First-principles data

Within DFT (r2SCAN), yttrium borate in P21/m is found to have a calculated smallest direct gap of 5.370 eV.

Within DFT (r2SCAN), Hf3VAl2C2 in P3m1 is found to have a lowest optical phonon at the zone centre (negative if imaginary) of 62.02 cm⁻¹.

Mg5PdSn in P4/mmm was studied in BLYP, where its energy of formation equals -0.38 eV/atom.

ordered In0.5Al0.5N in P3m1 (at a pressure of 2 GPa) was studied in DFT (PBEsol) (remark: without LO-TO splitting), where its top optical phonon equals 719 cm-1.

Co2Pt2NiAl in P4mm was studied in hybrid DFT (HSE06), where its net moment equals 0.69 μB/atom.

Within r2SCAN+D3(BJ), ordered Ga0.75Al0.25P in Pmm2 (keeping the Ga3AlAs4 lattice) is found to have a calculated band gap of 1.66 eV.

Within DD-PBE0, CdZn2STe2 in Imm2 is found to have a calculated band gap of 1.52 eV.

orthorhombic SrCuO2 was studied in PET-OMat-S (machine-learned potential), where its lowest optical phonon at the zone centre (negative if imaginary) equals 82.80 cm⁻¹.

AuIn2 in Fm-3m was studied in DFT (LDA), where its density of states within about 0.4 eV of the Fermi level equals 0.322 states/eV per atom.

Within r2SCAN+rVV10, molybdenum ditelluride in P-6m2 is found to have an energy of formation of -0.29 eV/atom. As measured, MoTe2 (P21/m) has a formation enthalpy of -84 kJ/mol (powder, 298.15 K, quoted from O'Hare and Hope).

Nb4CoIr3 in I4/mmm was studied in DFT (PBEsol), where its longitudinal speed of sound in a polycrystal equals 5.410 km/s, its transverse speed of sound in a polycrystal equals 2.728 km/s and its elastic Debye temperature equals 368.0 K.

Within r2SCAN-L, AlVO4 in F-43m (-2% biaxial strain in the (001) plane) is found to have a volume of 20.8 Å³/atom.

MoIr4Al5 in P4/mmm was studied in DFT (PBEsol), where its volume equals 13.6 Å³/atom.

Within DFT (r2SCAN), Nb4Rh4Bi3Sb in P-43m is found to have a volume of 20.7 Å³/atom.

MgZr2Au in P4mm was studied in rSCAN, where its calculated band gap equals 0.00 eV.

Pd2Si in P-62m was studied in DFT (PBEsol), where its density of states within about 0.2 eV of the Fermi level equals 0.208 states/eV per atom.